At the r2SCAN meta-GGA level, PtGd₂BaO₅ (P4/mbm, no. 127) shows an average volume per atom of 14.4 Å3/atom. Experiment gives PtGd2BaO5 (P4/mbm) a volume of 14.40 Å³/atom (diffraction). According to r2SCAN+U+rVV10, AgVP2Se6 (P1) has an average volume per atom of 23.6 Å3/atom. As measured, AgVP2Se6 (C2) has a volume of 23.35 Å³/atom (diffraction). At the r2SCAN meta-GGA level, ZnNi₃Ho₄ (Pmm2, no. 25) shows a ρ of 9.35 g/cm3, an E_compound − E_competing phases of 11 meV atom⁻¹ and an electronic density of states at the Fermi level N(EF) of 0.60 per eV per atom. According to r2SCAN meta-GGA, IrTiZr (I4mm, no. 107) has a shear modulus of 68 GPa and a Young's modulus (Y) of 181 GPa. At the r2SCAN meta-GGA level, a (101)-oriented surface of HgLi₈ (I4/mmm, no. 139) shows a vacuum work function of 2.93 eV. At the r2SCAN meta-GGA level, a (10-13)-oriented surface of Be₂ZnBaO₄ (P-62c, no. 190) shows a γ_surf of 1.06 J/m2. At the HSE06 hybrid DFT level, MgAg₃F₆ (P2₁/c, no. 14) (remark: the magnetic order is undecided) shows a magnetic moment per atom of 0.10 μB per atom. At the DD-RSH-CAM level, Pb₃P₂O₈ (C2/c, no. 15) shows a calculated fundamental gap at the DD-RSH-CAM level of 5.92 eV. According to r2SCAN (on a learned potential's structures, which DFT didn't relax again where its forces were small, with any size correction from that potential's own relaxations), V₂Ca₂BaO₈ (R-3, no. 148) (ion: H, by: interstitial, directions: 3) has an activation barrier for interstitial hydrogen migration in three dimensions of 0.516 eV. At the r2SCAN+rVV10 level, HgCu₂SiTe₂Se₂ (C2, no. 5) shows a ρ of 6.44 g/cm3, an E_compound − E_competing phases of 31 meV atom⁻¹ and a cohesive energy of 3.25 eV atom⁻¹. At the HSE06 hybrid DFT level, Ca2ZrO4 (Pbam) shows a static dielectric constant ε0 of 18.4. At the r2SCAN+D4 level, ThOSe (P4/nmm, no. 129) shows a ρ of 9.50 g/cm3 and an E_compound − E_competing phases of -103 meV atom⁻¹. In the lab, it shows a density of 9.61 g/cm³ (PbFCl type, directly measured density). At the r2SCAN+rVV10 level, MgGa2SnAs4 (I-4) shows an incompressibility of 64 GPa. According to r2SCAN+rVV10, the (11-20) surface of CdInAsS (R3m) has an IP of 5.50 eV. At the r2SCAN+rVV10 level, a (11-22)-oriented surface of CdNa₂S₂ (P3m1, no. 156) shows a γ_surf of 0.50 J/m2. According to r2SCAN meta-GGA, the (110) surface of Ag2SiP2 (I-42d) has a γ_surf of 0.72 J/m2. At the r2SCAN+rVV10 level, Ni₃TeSe (R3, no. 146) shows an average volume per atom of 15.9 Å3/atom. According to r2SCAN+rVV10, Co₂₃Zr₆ (Fm-3m, no. 225) has a magnetic moment per atom of 1.14 μB per atom. According to the study of a defect (r2SCAN, along one configuration coordinate), the Va_Ga defect in ordered Ga₀.₂₅Al₀.₇₅P (P-43m, no. 215) has a FWHM of the defect emission band at 300 K of 0.28 eV and a total Huang-Rhys (HR) factor of the defect centre of 7.6. According to HSE06 hybrid DFT, In₂₀La₁₁SbO₄₈ (F222, no. 22) has a calculated band gap Eg of 2.80 eV. At the r2SCAN+rVV10 level, a (103)-oriented surface of Au₂BaS₂ (I4₁/amd, no. 141) shows a γ_surf of 0.58 J/m2. According to r2SCAN+U, scaled to measurement, Sn₂Mg₃O₇ (Cmc2₁, no. 36) has a r²SCAN+U emission energy Eem of Mn²⁺ of 1.86 eV. According to HSE06 hybrid DFT, NaLa(CO3)2 (Pmc21) has a calculated Eg^dir of 5.74 eV, a calculated band gap including spin-orbit coupling of 5.74 eV, a ρ of 3.59 g/cm3 and an E_compound − E_competing phases of 25 meV atom⁻¹. According to r2SCAN meta-GGA, Tb₄PTe₃ (Cmmm, no. 65) has an average volume per atom of 27.9 Å3/atom.